| compound | symmetry | case | theory | remark | result | lab value |
|---|---|---|---|---|---|---|
| Ni2OSCl2 | No. 25 | - | optB88-vdW | - | volume per atom 16.4 Å3/atom | - |
| PbSnO3 | No. 99 | - | PBEsol0 | - | calculated E_g 3.42 eV | PbSnO3 (Fd-3m): band gap 2.8 eV (powder, UV-vis diffuse reflectance) |
| BC2P | No. 17 | - | GGA-PBE | - | volume per atom 8.3 Å3/atom | - |
| Sn3GeO8 | No. 65 | - | GGA-PBE | - | ρ 6.491 g cm⁻³; mean NN distance 1.996 Å | - |
| CuVS2 | No. 164 | - | GGA-PBE | not the ground state | formation energy from the elements -0.56 eV per atom | - |
| GaAl2N3 | No. 71 | uniaxial strain ∥ [100]: +0.8% | HSE06@PBE | - | calculated E_g 4.00 eV | GaAl2N3 (alloy, P63mc): band gap 4.87 eV (film, optical transmittance and reflectance) |
| ScCd2 | No. 141 | - | PET-OMat-S (machine-learned potential) | - | volume per atom 22.0 Å3/atom | - |
| Mo2Cr2CN3 | No. 156 | - | PET-OMat-S (machine-learned potential) | - | C44 214.8 GPa; VRH Poisson's ratio 0.231; polycrystalline P-wave velocity 8.652 km s⁻¹; aggregate shear-wave velocity V_S 5.120 km s⁻¹; elastic Debye temperature θ_D 804.1 K | - |
| Ti8C5 | No. 166 | -3.6% biaxial strain in (0001), no Poisson relaxation | GFN1-xTB (tight binding) | - | E(ε) − E(0) 50.49 meV atom⁻¹; avg. in-plane stress (+ = tension) -21.44 GPa | - |
| Li5VO5 | C2/c | - | r²SCAN | - | largest on-site spin moment 0.000 μ_B | - |
| Zr2S2SeTe | - | sheet | RPBE | - | valence band maximum below the vacuum level 5.54 eV | - |
| Ir2PtNi | No. 156 | - | GGA-PBEsol | - | formation energy from the elements 0.07 eV per atom | - |
| GeSi3 | P-4m2 | +1.2% biaxial strain in the (100) plane | GFN1-xTB (tight binding) | - | minimum optical phonon frequency ω_min at the Γ point (imaginary modes negative) 103.9 cm-1 | - |
| Co3Cu4Ti | P3m1 | - | SevenNet-0 (machine-learned potential) | - | formation energy from the elements 0.07 eV per atom | - |
| NbW3 | No. 10 | - | GGA-PBEsol | - | DOS near E_F (about ±0.2 eV) 0.380 states/eV per atom; mean Fermi speed 7.604 10⁵ m/s | - |
| L10 PtPd | - | -1.5% biaxial strain in (001), no Poisson relaxation | EAM (force field) | - | minimum optical phonon frequency ω_min at the Γ point (imaginary modes negative) 130.9 cm-1 | - |